DFT results

Measurements on Nd3GaO6 (Cmc21) find a volume of 14.77 Å³/atom (diffraction). r2SCAN predicts that Nd3GaO6 in Cmc21 has a volume of 14.9 Å^3/atom.
Measurements on PtGe (Pnma) find a volume of 16.14 Å³/atom (diffraction). r2SCAN gives MnP-type PtGe in Pnma a volume of 16.4 Å^3/atom.
r2SCAN+rVV10 predicts that HgSnAs2 in I-42d has a volume of 28.1 Å^3/atom.
r2SCAN gives LaCO in C2/m a volume of 17.3 Å^3/atom.